Computed values

crystal; space group; system; functional; remark; result; experiment
HP-clinoenstatite MgSiO3; -; -; TASK; -; electron effective mass m* 0.46 m0; -
MoCuO4; Cmcm; under uniaxial strain of +0.8% in the [100] direction; HSE06; -; mean atomic volume 13.1 A^3/atom; unstrained MoCuO4 (P-1): volume 12.68 Å³/atom (diffraction)
Al5NbTi6; P2/m; pressurized to 16 GPa; r2SCAN; -; "a-axis lattice constant 4.574 angstrom; unit-cell parameter b 5.752 angstrom; unit cell dimension c 6.756 angstrom; calculated density 4.851 g/cm³; average nearest-neighbor distance 2.683 angstrom; d_min(Nb–first shell) 2.698 angstrom"; -
CaHfN2; I41/amd; -; PET-OMAD-S (machine-learned potential); without LO-TO splitting; ω_max(Γ) 545 cm⁻¹; -
AgAu4Pd; F-43m; -; SevenNet-l3i5 (machine-learned potential); -; lowest zone-centre optic mode frequency (negative when imaginary) -42.52 cm⁻¹; -
LaYSbBi; R3m; +2% uniaxial strain along [11-20]; HSE06; -; theoretical electronic band gap 0.00 eV; -
InGaNSb; P3m1; -; PBEsol; -; average DOS within approximately ±0.2 eV of the Fermi level 0.212 states/eV per atom; -
WNiO4; P2/c; -1% (010) biaxial strain; r2SCAN; -; mean atomic volume 10.5 A^3/atom; unstrained WNiO4 (P2/c): volume 10.65 Å³/atom (diffraction)
WRuO5; C2/c; -; PBEsol; -; average DOS within approximately ±0.4 eV of the Fermi level 0.549 states/eV per atom; -
In2PdBr4Cl2; I4/mmm; under uniaxial strain of -1.5% in the [001] direction; r2SCAN; -; "a-axis lattice constant 7.245 angstrom; unit cell dimension c 9.770 angstrom; calculated density 4.705 g/cm³; average nearest-neighbor distance 2.665 angstrom; d_min(Cl–first shell) 2.326 angstrom; distance from Cl to its farthest first-shell neighbor 2.326 angstrom"; -
Ag2LiPt5; I4/mmm; +3% (001) biaxial strain, out-of-plane dimension fixed; r2SCAN; -; "average nearest-neighbor distance 2.757 angstrom; d_min(Ag–first shell) 2.849 angstrom; distance from Ag to its farthest first-shell neighbor 2.951 angstrom"; -
Rh2SrSi2; I4/mmm; -; HSE06; -; average DOS within approximately ±0.4 eV of the Fermi level 0.235 states/eV per atom; -
Ga4N3P; R3m; at 2 GPa; r2SCAN; -; "a-axis lattice constant 3.324 angstrom; unit cell dimension c 33.14 angstrom; calculated density 5.529 g/cm³; average nearest-neighbor distance 1.987 angstrom; d_min(N–first shell) 1.940 angstrom; distance from N to its farthest first-shell neighbor 2.010 angstrom"; -
CuZr2Ti; P4mm; constrained to the TiMo2Cu lattice; LDA; -; "average DOS within approximately ±0.2 eV of the Fermi level 0.991 states/eV per atom; average Fermi velocity 3.285 10⁵ m/s"; -
orthorhombic MoSrO3; -; shear strain of +2.25% between the [100] and [001] directions; PBEsol; -; theoretical electronic band gap 0.00 eV; -
HgK4P2; R-3m; +1% (11-20) biaxial strain; PBEsol; -; electron effective mass m* 0.29 m0; -
ZnNi5; Cmmm; on the lattice of MgNi5; r2SCAN; -; "average DOS within approximately ±0.2 eV of the Fermi level 0.983 states/eV per atom; spin polarisation in the vicinity of the Fermi level -63.66 %; largest on-site spin moment 0.673 Bohr magnetons"; -
Cu2Pt5Zr; I4/mmm; -; OFR2; -; ΔHf -0.60 eV/atom; -
Ge7S5Se2; R-3m; -; r2SCAN; -; "calculated density 4.835 g/cm³; average nearest-neighbor distance 2.717 angstrom; a-axis lattice constant 3.858 angstrom; unit cell dimension c 66.10 angstrom; Ge-site bond length averaged over the 6 nearest neighbours 2.727 angstrom"; -
WS2; -; 2D sheet, biaxial strain ε∥ = +0.5%; PET-OMat-S (machine-learned potential); -; lowest zone-centre optic mode frequency (negative when imaginary) 286.9 cm⁻¹; -
VTaCTe2; P3m1; -; mBEEF; doubtful: it includes the strain energy of another functional's geometry; ΔHf -0.43 eV/atom; -
Pt3Co; Cmmm; -; EAM (force field); -; "GH 79.51 GPa; VRH Young's modulus 217.9 GPa; Hill-averaged Poisson ratio 0.370; longitudinal wave speed cL in a polycrystal 4.490 km/s; transverse sound velocity vt of the polycrystalline aggregate 2.037 km/s; θD from the mean sound velocity 284.0 K"; -
Mo8Cu; I4/mmm; under uniaxial strain of +1% in the [110] direction; r2SCAN; -; mean atomic volume 15.3 A^3/atom; -
thiourea (CH4N2S); Pnma; at 4.5 GPa; HSE06+D3; -; mean atomic volume 8.7 A^3/atom; CH4N2S (Pnma) at ambient pressure: volume 11.27 Å³/atom (diffraction)